ordered Na0.75Li0.25H3Si2O6 (P1) by DFT (PBEsol) (remark: doubtful: the cell isn't fully relaxed) → low-frequency dielectric constant 5.6
In2TaNbO8 (P2) by DFT (PBEsol) → low-frequency dielectric constant 19.0
zinc-blende BP (F-43m) by DFT (PBEsol) (remark: doubtful) → low-frequency dielectric constant 9.5 [experiment: static permittivity = 11]
LiSrMgSiN3 (C2/m) by DFT (PBEsol) → low-frequency dielectric constant 13.3
BeZn3S4 (P-43m) by DFT (PBEsol) → low-frequency dielectric constant 8.6
CaCu2O4 (Pmna) by DFT (PBEsol) (remark: doubtful) → low-frequency dielectric constant 11.3
CdZn5Se4TeS (P3) by DFT (PBEsol) (remark: doubtful) → low-frequency dielectric constant 10.3
SrCaZrPbO6 (R3) by DFT (PBEsol) → low-frequency dielectric constant 21.9
ordered Cd0.4Zn0.6S0.8Se0.2 (I-4m2) by DFT (PBEsol) (remark: doubtful) → low-frequency dielectric constant 9.8
PbGe3O8 (P2) by DFT (PBEsol) (remark: doubtful) → low-frequency dielectric constant 18.8
Rb2KTa3O9 (P3m1) by DFT (PBEsol) → low-frequency dielectric constant 214.0
K2PtI3Br (Amm2) by DFT (PBEsol) (remark: doubtful) → low-frequency dielectric constant 6.4
GaB3N4 (P-43m) by DFT (PBEsol) → low-frequency dielectric constant 9.1
CuAgAs2O4 (P1) by DFT (PBEsol) → low-frequency dielectric constant 9.4
CaMg3Nb2N6 (P1) by DFT (PBEsol) → low-frequency dielectric constant 36.2
Be3ZnCd2Se3Te3 (P31m) by DFT (PBEsol) (remark: doubtful) → low-frequency dielectric constant 9.6
Cs2SiH2F4 (C2/m) by DFT (PBEsol) → low-frequency dielectric constant 6.8
ordered Mg0.8Zn0.2Se (I-4m2) by DFT (PBEsol) → low-frequency dielectric constant 7.8
Rb2PoCl6 (I4/m) by DFT (PBEsol) → low-frequency dielectric constant 8.1
Ca4PdN2 (Cmcm) by r2SCAN+D3(BJ)-ATM (remark: doubtful) → low-frequency dielectric constant 24.1
Lu2Cu2SrPbSe6 (Amm2) by DFT (PBEsol) (remark: doubtful) → low-frequency dielectric constant 31.4
PtSiS (Pca2_1) by DFT (PBEsol) → low-frequency dielectric constant 19.5
ordered Cs0.75Rb0.25AuO (Imm2) by DFT (PBEsol) (remark: doubtful) → low-frequency dielectric constant 7.9
ordered Ta0.5Nb0.5N (Imm2) by DFT (PBEsol) (remark: doubtful) → low-frequency dielectric constant 25.2